Computed values

HSE06 gives Ga_{Mo} in wolframite-type MgMoO4 (1 in 4) a computed largest gap near E_F of 1.211 eV, a total spin magnetic moment of the cell of 3 Bohr magnetons and a maximum local spin moment of 0.836 Bohr magnetons. As measured, MgMoO4 (C2/m) has an optical gap of 4.97 eV (the energy at which the edge's Urbach tails converge, from 100 to 500 K, by optical absorption, on a single crystal).
HSE06 gives V_{O}× (site 1 of 3) in Li2FeAlO4 in Pmn21, no. 31 (32-atom cell) (remark: doubtful) a computed largest gap near E_F of 1.262 eV.
HSE06 predicts that Cd2Hg2SSe3 in Pm, no. 6 has a computed largest gap near E_F of 0.646 eV and a computed energy of the lowest unoccupied state relative to the highest occupied state of 0.646 eV.
RS-DDH predicts that NaScP2S6 in Fdd2, no. 43 has a computed largest gap near E_F of 4.396 eV and a computed energy of the lowest unoccupied state relative to the highest occupied state of 4.396 eV.